Computed values

[r2SCAN+rVV10] NaCaBiSe3 (sodium calcium bismuth selenide) in Cm: mean atomic volume = 26.2 Å³/atom
[r2SCAN+rVV10] CdSiP2 chalcopyrite: mean atomic volume = 21.1 Å³/atom
[r2SCAN+rVV10] TeO3 in R-3c: mean atomic volume = 11.3 Å³/atom [expt.: volume = 11.35 Å³/atom (diffraction)]
[r2SCAN] Ra2TiSnO6 (radium titanium tin oxide) in Fm-3m: mean atomic volume = 13.9 Å³/atom
[r2SCAN+rVV10] NaSrSn2P2 (sodium strontium tin phosphide) in P4mm: mean atomic volume = 27.5 Å³/atom
[r2SCAN] SrAl2P2 (strontium aluminum phosphide) in P6_3/mmc: mean atomic volume = 22.8 Å³/atom
[r2SCAN+rVV10] cubic ZrCs2I6: mean atomic volume = 43.4 Å³/atom
[r2SCAN+rVV10] SbOCl in P2_1/c: mean atomic volume = 22.4 Å³/atom
[r2SCAN+rVV10] LiLuTe2 (lithium lutetium telluride) in P3m1: mean atomic volume = 29.8 Å³/atom
[r2SCAN+rVV10] Rb3NbS4 (rubidium niobium sulfide) in Pnma: mean atomic volume = 31.5 Å³/atom
[r2SCAN] intermetallic LaAc3Ni in Pm-3m: mean atomic volume = 39.8 Å³/atom
[r2SCAN] AlPt2SbO8 in Imm2: mean atomic volume = 10.6 Å³/atom